First-principles data

Calculations on anatase-type ZrO2 in I41/amd, #141 (+2% biaxial strain in the (001) plane, other dimensions held) with DFT-r2SCAN yield a static dielectric constant κ of 18.4. When ZrO2 (phase not stated) is measured, the static permittivity is 25 (gate dielectric).
Calculations on TiSiC2 in P63mc with DFT-PBE yield an electron effective mass m* of 0.72 m_e.
With DFT-PBE, we obtain for Fe2Co2Ni in R3m, #160 (-1.5% biaxial strain in the (0001) plane) a density of states N(E) averaged over approximately EF ± 0.2 eV of 0.971 states/eV per atom, a spin polarisation near the Fermi level of -46.25 %, a highest spin moment of any atom of 2.496 μB, a strain energy per atom of 6.902 meV per atom and an average in-plane stress (tensile positive) of -6.740 GPa.
With PET-OMAD-S (machine-learned potential), we obtain for Al3PAs2 in Imm2, #44 (-1% uniaxial strain along [010]) a strain energy per atom of 0.696 meV per atom and a uniaxial stress (+ tensile, − compressive) of -1.017 GPa.
Calculations on CdZn2Te3 in P3m1, #156 with PBE+D3 yield a volume per atom of 30.8 A^3/atom.
Calculations on BaMoS3 in P63/mmc, #194 with PW91 yield a total magnetic moment per atom of 0.26 μB per atom.
Calculations on LiMo3Se6 in P-3m1, #164 with vdW-DF-C09 yield a heat of formation of -0.54 eV atom⁻¹.
With DFT-PBEsol, we obtain for Sc3InN4 in R-3m, #166 (+2.4% uniaxial strain along [1-100]) a calculated minimum direct band gap of 1.529 eV.
Calculations on S in P3221 with DFT (LDA) (remark: doubtful: it relaxed to a cell whose proportions differ from the given one's by over 8%) yield a volume per atom of 20.7 A^3/atom. As measured, S (Fddd) has a volume of 26.15 Å³/atom (293 K, diffraction).
With DFT-PBEsol, we obtain for an ultrathin sheet of TaO2 a density of states N(E) averaged over approximately EF ± 0.2 eV of 0.881 states/eV per atom.
Calculations on Ta3Hf3C2N in P3, #143 with SevenNet-l3i5 (machine-learned potential) yield an arithmetic mean of the Voigt and Reuss shear moduli of 72.14 GPa, a Young's modulus E in the Hill approximation of 192.7 GPa, an elastic stiffness c11 of 284.2 GPa, an elastic stiffness c12 of 144.9 GPa, an elastic stiffness c13 of 153.3 GPa and an elastic stiffness c33 of 288.6 GPa.
Calculations on In2GeGa2Te5 in R3m, #160 (-1% biaxial strain in the (0001) plane) with DFT-PBEsol yield a volume per atom of 26.4 A^3/atom.
Calculations on Al3AsSb2 in P3m1, #156 with DFT-r2SCAN yield a calculated minimum direct band gap of 0.834 eV.
With DFT-PBE, we obtain for Pb2TiSnO6 in P4/mmm, #123 a lowest zone-center optical phonon frequency (negative if imaginary) of -248.5 1/cm.
With DFT-PBE, we obtain for Ti2HfCN2 in P3m1, #156 (+2% uniaxial strain along [0001]) a density of states N(E) averaged over approximately EF ± 0.4 eV of 0.349 states/eV per atom, a strain energy per atom of 5.255 meV per atom and a uniaxial stress (+ tensile, − compressive) of 7.803 GPa.
Calculations on BiSb3Se4Te2 in Pm, #6 with GW (G0W0 from PBE) yield a calculated bandgap of 0.42 eV.
Calculations on GaAl5N3As3 in P3m1, #156 with PET-OMat-S (machine-learned potential) (remark: without LO-TO splitting) yield an ω_max(Γ) of 647 1/cm.
With PBE+D3(BJ), we obtain for Mo3VS8 in P-6m2, #187 (-4.5% biaxial strain in the (0001) plane) a density of states N(E) averaged over approximately EF ± 0.4 eV of 0.226 states/eV per atom, a spin polarisation near the Fermi level of -5.28 %, a highest spin moment of any atom of 0.312 μB, a strain energy per atom of 63.71 meV per atom and an average in-plane stress (tensile positive) of -14.10 GPa.
Calculations on CdZnSSe in P3m1, #156 (at 4 GPa) with Stillinger-Weber (force field) yield a volume per atom of 22.4 A^3/atom.
With DFT-PBE, we obtain for LiAs in P4/mmm, #123 a ρλ along the c-axis of 22.84 10⁻¹⁶ Ω m².
With PET-OMAD-S (machine-learned potential), we obtain for rock-salt InAs in Fm-3m, #225 a speed of sound (longitudinal, polycrystalline) of 3.858 km/s, a transverse elastic wave velocity in the polycrystal of 1.941 km/s and a Debye temperature from elastic constants of 229.1 K. In experiments on InAs (F-43m), the longitudinal speed of sound is 4.28 km/s and the transverse speed of sound is 2.35 km/s. In experiments on InAs (sphalerite, F-43m), the Debye temperature is 249 K.
Calculations on CrPbSTe in R3m, #160 with MACE-MPA-0 (machine-learned potential) (remark: not the ground state; doubtful: it relaxed to a cell whose proportions differ from the given one's by over 8%) yield a K0 of 42 GPa.
Calculations on NiS in P63/mmc, #194 (on the lattice of NiSe) with optB88-vdW yield a total magnetic moment per atom of 0.00 μB per atom.
Calculations on Pb2P2S7 in C2, #5 (-0.5% uniaxial strain along [001]) with DFT-PBE yield a calculated bandgap of 1.69 eV.
Calculations on BeCd2MgSe4 in Pmm2, #25 with DFT (LDA) (remark: doubtful: it includes the strain energy of another functional's geometry) yield a heat of formation of -0.74 eV atom⁻¹.
With DFT (LDA), we obtain for ZnGeN2 in P3m1, #156 a volume per atom of 11.2 A^3/atom. In experiments on ZnGeN2 (Pna21), the volume is 11.40 Å³/atom (diffraction).
With DFT-PBE, we obtain for Ni3Zn3Ge2 in Pm, #6 (+1.5% biaxial strain in the (001) plane) a density of states N(E) averaged over approximately EF ± 0.2 eV of 0.400 states/eV per atom.
With DFT-PBE, we obtain for HfTiSi2 in Cmmm, #65 an a of 3.778 Å, a lattice constant b of 4.520 Å, a lattice constant c of 7.593 Å, a calculated density of 7.236 g cm⁻³ and an average nearest-neighbour interatomic distance of 2.644 Å.
With DFT-r2SCAN, we obtain for B11 TiAg in P4/nmm a density of states N(E) averaged over approximately EF ± 0.2 eV of 0.435 states/eV per atom.
Calculations on MoWS4 in P-6m2, #187 (-0.5% biaxial strain in the (0001) plane) with PET-OMat-S+D3(BJ) (machine-learned potential) yield a volume per atom of 17.4 A^3/atom.
Calculations on HfSi2O6 in C222, #21 with DFT-PBEsol yield a calculated minimum direct band gap of 5.201 eV.
With PBE+U, we obtain for CsNiSnF7 in Cmcm a total magnetic moment per atom of 0.20 μB per atom.